r²SCAN run on Fe-Co-Cu-Au compound Fe₂Co₂Cu₅Au₃ [Cm, #8], biaxially strained by -1% in the (001) plane finished: net moment = 0.83 μB per atom
r²SCAN run on Fe-Ir-Cu compound FeIr₉Cu₂ [P4/mmm, #123] finished: net moment = 0.40 μB per atom
GGA-PBEsol run on Sc₈Mn₃SnN₂ (scandium manganese tin nitride) [Amm2, #38], lattice fixed to that of Sc₈SnGe₃N₂ finished: net moment = 0.51 μB per atom
GGA-PBEsol run on Fe3Sn2 [R-3m] finished: net moment = 1.19 μB per atom [lab value: net moment = 1.18 μB/atom (roughly, at 5 K)]